DFT results

[HSE06+BSE] ceria (CeO2) (space group Fm-3m), -3% biaxial strain in the (110) plane (remark: doubtful): ground-state direct-exciton binding energy = 0.420 eV, first bright exciton energy EX = 3.341 eV, index of refraction n at a wavelength of 589 nm accounting for electron-hole attraction = 2.680 [measured: unstrained CeO2 (Fm-3m): refractive index 2.42 (at 589 nm)]
[G0W0+BSE] CaBa₂SeO₆ (space group Fm3̄m, #225): ground-state direct-exciton binding energy = 0.998 eV, index of refraction n at a wavelength of 589 nm accounting for electron-hole attraction = 1.970
[HSE06+BSE] langasite-type Ca₃Ga₃Si₂NbO₁₄: ground-state direct-exciton binding energy = 1.304 eV, first bright exciton energy EX = 4.104 eV, index of refraction n at a wavelength of 589 nm accounting for electron-hole attraction = 1.932
[HSE06+BSE] SrMg2Zr2O7 (space group Imm2): ground-state direct-exciton binding energy = 0.641 eV, first bright exciton energy EX = 4.710 eV, index of refraction n at a wavelength of 589 nm accounting for electron-hole attraction = 2.013
[HSE06+BSE] anatase titanium(IV) oxide (space group I4₁/amd, #141), under biaxial strain of +1% in the (100) plane: ground-state direct-exciton binding energy = 0.337 eV, first bright exciton energy EX = 3.608 eV, index of refraction n at a wavelength of 589 nm accounting for electron-hole attraction = 2.563 [measured: TiO2 (I41/amd): exciton binding 0.18 eV (for the direct exciton, relative to the direct gap, at 20 K, by photoemission and ellipsometry, on an n-doped single crystal); unstrained TiO2 (anatase, I41/amd): refractive index 2.56 (single crystal, at 589 nm, natural mineral)]
[G0W0+BSE] NaS (space group R3m): ground-state direct-exciton binding energy = 0.789 eV, first bright exciton energy EX = 2.803 eV, index of refraction n at a wavelength of 589 nm accounting for electron-hole attraction = 1.967
[HSE06+BSE] palmierite-type barium orthovanadate, P = 8 GPa: ground-state direct-exciton binding energy = 1.815 eV, first bright exciton energy EX = 3.938 eV, index of refraction n at a wavelength of 589 nm accounting for electron-hole attraction = 2.041
[HSE06+BSE] TiZrCa₂O₆ (space group C2/m, #12): ground-state direct-exciton binding energy = 0.625 eV, index of refraction n at a wavelength of 589 nm accounting for electron-hole attraction = 2.282
[HSE06+BSE] thortveitite (Sc2Si2O7) (space group C2/m), +2.4% biaxial strain in the (001) plane: ground-state direct-exciton binding energy = 1.192 eV, first bright exciton energy EX = 5.580 eV, index of refraction n at a wavelength of 589 nm accounting for electron-hole attraction = 1.876 [measured: unstrained Sc2Si2O7 (C2/m): refractive index 1.803 (at 589 nm, greatest principal value)]
[HSE06+BSE] PbCaNa₂Cl₆ (space group R3, #146): ground-state direct-exciton binding energy = 1.041 eV, first bright exciton energy EX = 4.363 eV, index of refraction n at a wavelength of 589 nm accounting for electron-hole attraction = 1.984
[HSE06+BSE] KCsH₂I₄ (space group I422, #97): ground-state direct-exciton binding energy = 0.716 eV, first bright exciton energy EX = 3.952 eV, index of refraction n at a wavelength of 589 nm accounting for electron-hole attraction = 2.140
[HSE06+BSE] NaCsSeF₆ (space group P312, #149), under biaxial strain of +1% in the (0001) plane: ground-state direct-exciton binding energy = 2.428 eV, first bright exciton energy EX = 3.401 eV, index of refraction n at a wavelength of 589 nm accounting for electron-hole attraction = 1.628
[HSE06+BSE] ZnMg₅O₆ (space group P3̄m1, #164), under biaxial strain of +1.5% in the (0001) plane: ground-state direct-exciton binding energy = 0.656 eV, index of refraction n at a wavelength of 589 nm accounting for electron-hole attraction = 1.904
[HSE06+BSE] SrSiF6 (space group Fm-3m): ground-state direct-exciton binding energy = 2.149 eV, index of refraction n at a wavelength of 589 nm accounting for electron-hole attraction = 1.388
[HSE06+BSE] SrO₃ (space group Aea2, #41), P = 15 GPa: ground-state direct-exciton binding energy = 2.165 eV
[HSE06+BSE] PbSrNa₂Br₆ (space group R3, #146): ground-state direct-exciton binding energy = 0.882 eV, first bright exciton energy EX = 4.011 eV, index of refraction n at a wavelength of 589 nm accounting for electron-hole attraction = 2.118
[HSE06+BSE] β-zinc molybdenum oxide, [001] axis strained uniaxially by +3%: ground-state direct-exciton binding energy = 0.507 eV, first bright exciton energy EX = 3.215 eV, index of refraction n at a wavelength of 589 nm accounting for electron-hole attraction = 2.443
[HSE06+BSE] M'-LuTaO4 (space group P2/c) (remark: doubtful): ground-state direct-exciton binding energy = 1.091 eV, first bright exciton energy EX = 5.292 eV, index of refraction n at a wavelength of 589 nm accounting for electron-hole attraction = 2.199
[HSE06+BSE] SiO2 (space group P6322), +1.6% uniaxial strain along [0001]: ground-state direct-exciton binding energy = 1.339 eV, index of refraction n at a wavelength of 589 nm accounting for electron-hole attraction = 1.508 [measured: unstrained SiO2 (quartz, P3121): refractive index 1.542 (single crystal, at 589.3 nm); unstrained SiO2 (α-quartz, P3121): exciton binding energy 0.6 eV (single crystal, approximate, absorption edge minus first exciton peak)]
[HSE06+BSE] AlRbCs₂F₆ (space group R3̄, #148), lattice parameters set to Cs₂RbRhF₆ values: ground-state direct-exciton binding energy = 1.496 eV, index of refraction n at a wavelength of 589 nm accounting for electron-hole attraction = 1.507
[HSE06+BSE] TaCs₃S₂Se₂ (space group Fmm2, #42), under biaxial strain of +2% in the (001) plane: ground-state direct-exciton binding energy = 1.360 eV, first bright exciton energy EX = 2.362 eV
[G0W0+BSE] TiZr₂HfO₈ (space group Cmm2, #35): ground-state direct-exciton binding energy = 0.702 eV, index of refraction n at a wavelength of 589 nm accounting for electron-hole attraction = 2.196
[HSE06+BSE] K2CaH3F (space group Immm), +1% biaxial strain in the (001) plane, other dimensions held: ground-state direct-exciton binding energy = 1.192 eV, first bright exciton energy EX = 3.308 eV, index of refraction n at a wavelength of 589 nm accounting for electron-hole attraction = 1.877
[HSE06+BSE] Li₅NBr₂ (space group Immm, #71): ground-state direct-exciton binding energy = 0.640 eV, first bright exciton energy EX = 2.969 eV, index of refraction n at a wavelength of 589 nm accounting for electron-hole attraction = 2.166
[HSE06+BSE] TiMg₂GeO₆ (space group R3, #146): ground-state direct-exciton binding energy = 0.901 eV, first bright exciton energy EX = 4.154 eV, index of refraction n at a wavelength of 589 nm accounting for electron-hole attraction = 2.099
[HSE06+BSE] TiSi₃O₈ (space group C2/m, #12): ground-state direct-exciton binding energy = 0.777 eV, index of refraction n at a wavelength of 589 nm accounting for electron-hole attraction = 2.057
[G0W0+BSE] Bi₂HgF₈ (space group C2/m, #12): ground-state direct-exciton binding energy = 1.766 eV, index of refraction n at a wavelength of 589 nm accounting for electron-hole attraction = 1.722
[G0W0+BSE] tetragonal PbTiO3 (space group P4mm): ground-state direct-exciton binding energy = 0.339 eV, index of refraction n at a wavelength of 589 nm accounting for electron-hole attraction = 2.424 [measured: refractive index 2.6977 (at 589 nm)]
[HSE06+BSE] MgCa₂B₂O₆ (space group C2/m, #12): ground-state direct-exciton binding energy = 0.865 eV, index of refraction n at a wavelength of 589 nm accounting for electron-hole attraction = 1.846
[HSE06+BSE] Si2CN4 (space group Aea2), -2.4% uniaxial strain along [100]: ground-state direct-exciton binding energy = 1.405 eV, index of refraction n at a wavelength of 589 nm accounting for electron-hole attraction = 1.901